Benchmark for L12 FeNi3 (Pm-3m)

Net moment
- calculated, rMS-RPBEl: 1.293 μB/atom
- calculated, rev-vdW-DF2: 1.165 μB/atom
- calculated, PBE0: 1.522 μB/atom
- calculated, DFT (PBEsol): 1.179 μB/atom
- calculated, optB88-vdW: 1.171 μB/atom
- calculated, TM: 1.226 μB/atom
- calculated, r2SCAN-L: 1.246 μB/atom
- calculated, DFT (PBE): 1.189 μB/atom
- calculated, HSEsol: 1.508 μB/atom
- calculated, HSE06 hybrid DFT: 1.522 μB/atom
- calculated, vdW-DF-cx: 1.192 μB/atom
- calculated, LDA (VWN): 1.163 μB/atom
- calculated, r2SCAN meta-GGA: 1.319 μB/atom
- calculated, DFT-LDA: 1.156 μB/atom
- expt.: 1.2 μB (saturation moment per atom, Cu3Au type, 0 K, ordered state)

C12
- calculated, r2SCAN meta-GGA: 167.3 GPa
- calculated, BLYP: 135 GPa
- calculated, rVV10: 156 GPa
- calculated, DFT (PBE): 155.4 GPa
- calculated, r2SCAN+rVV10: 174 GPa
- calculated, PBE0: 149 GPa
- calculated, vdW-DF2: 125 GPa
- calculated, DFT-LDA: 202 GPa
- calculated, vdW-DF-cx: 175 GPa
- calculated, DFT (PBEsol): 178 GPa
- calculated, optB88-vdW: 158 GPa
- calculated, rev-vdW-DF2: 164 GPa
- calculated, PW91: 154.2 GPa
- calculated, HSE06 hybrid DFT: 134.3 GPa
- expt.: 148 GPa (298 K)
- expt.: 153.8 GPa (rectangular parallelepiped resonance)

C44
- calculated, HSE06 hybrid DFT: 143 GPa
- calculated, PBE0: 152 GPa
- calculated, SevenNet-0 (machine-learned potential): 76.12 GPa
- calculated, DFT (PBEsol): 148 GPa
- calculated, r2SCAN meta-GGA: 146 GPa
- calculated, DFT-LDA: 159 GPa
- calculated, r2SCAN+D4: 151 GPa
- calculated, AM05: 150 GPa
- calculated, HSE06+D3: 163 GPa
- calculated, MACE-MPA-0 (machine-learned potential): 131.7 GPa
- calculated, MS2: 143 GPa
- calculated, r2SCAN+rVV10: 152 GPa
- calculated, DFT (PBE): 132.3 GPa
- calculated, PET-OMat-S (machine-learned potential): 133.3 GPa
- expt.: 124 GPa (298 K)